Simulation summary

VTl3Se4 [#217] / r2SCAN / a-axis lattice constant 7.824 angstrom / mass density 6.795 g/cm^3 / avg. NN distance rNN 2.624 angstrom
Mg2BaSb2 [#164], at 1.5 GPa / LAK / mean atomic volume 32.4 Å^3/atom; vs lab value: Mg2BaSb2 (P-3m1) at ambient pressure: volume = 31.92 Å³/atom (diffraction)
gallium phosphide (GaP), -1% biaxial strain in the (001) plane / LDA / me* 0.31 m₀; vs lab value: unstrained GaP (zincblende, F-43m): electron mass = 0.34 m_e
dicalcium plumbide (Ca2Pb) [#225] / HSE06 / calculated band gap Eg 0.96 eV; vs lab value: Ca2Pb (Pnma): band gap = 0.46 eV (temperature dependence of resistivity)